Simulation summary

Na3Al3(PO4)4 (P-1, No. 2), pH: 7
functional: a Pourbaix diagram (r2SCAN, with tabulated energies of ions and oxides)
driving force to decompose in water at pH 7 and 1.23 V: 0.13 eV per atom
share of its atoms other than O and H that dissolve or leave as gas at pH 7 and 1.23 V: 55 %
volume of the solids with oxygen that it turns into at pH 7 and 1.23 V, over its own: 0.7